r2SCAN+rVV10 gives CaPbTl2Se2Br2 (R3m, No. 160) (applied [0001]–[11-20] shear of +3.6%) a calculated minimum direct band gap of 1.647 eV. B3PW91 predicts that ordered Cd0.25Zn0.75Se (I-42m, No. 121) has a calculated minimum direct band gap of 2.276 eV. In experiments on Cd0.25Zn0.75Se (alloy, F-43m), the band gap is 2.46 eV (film, 15 K, photoluminescence). GGA-PBEsol gives Cd7STe6 (R3m, No. 160) (+0.5% (0001) biaxial strain) a strain energy per atom of 0.257 meV per atom and an average in-plane stress (σxx + σyy)/2 (tensile > 0) of 0.364 GPa. GGA-PBEsol gives BeCd6S7 (R3, No. 146) a K0 of 66 GPa. r²SCAN predicts that Ag2O (R-3m) (+1.2% biaxial strain in the (0001) plane) has an a of 3.184 Å, a lattice constant c of 29.55 Å, a calculated density of 8.900 g cm⁻³, a ⟨dNN⟩ of 2.310 Å, a minimum first-shell coordination distance d_min of O of 2.290 Å and a first-shell O bond distance (max.) of 2.350 Å. In the lab, unstrained Ag2O (cubic, Pn-3m) shows a density of 7.22 g/cm³ (298 K). PBEsol+DMFT gives cubic perovskite SrNbO3 (Pm-3m, No. 221) a maximum long-time d-shell magnetic moment in the paramagnetic phase of 0.175 μB, a largest equal-time local magnetic moment of any d shell of 1.493 μB and a m*/m_band of 1.218. PET-OMat-S (machine-learned potential) gives Ti3Cu2Al (P4/mmm, No. 123) a softest optical mode frequency at q = 0 (negative if unstable) of 107.6 cm⁻¹. HSE06 predicts that Cs2BaCdAs2 (I4mm, No. 107) has a calculated density of 4.726 g cm⁻³, a ⟨dNN⟩ of 3.201 Å, an a of 10.49 Å and a lattice constant c of 17.01 Å. HSEsol predicts that NaClF (I4/mmm, No. 139) has a calculated E_gap of 3.49 eV. HSE06 gives BaLaFeRuO6 (P-421m, No. 113) a magnetic moment per atom of 0.70 μ_B/atom. GGA-PBEsol predicts that KNaTa2O6 (Amm2) (remark: without LO-TO splitting) has an ω_max(Γ) of 875 cm⁻¹. AM05 predicts that AgCuIn2Te4 (I-4, No. 82) (remark: doubtful: it includes the strain energy of another functional's geometry) has a ΔEf of -0.18 eV atom⁻¹.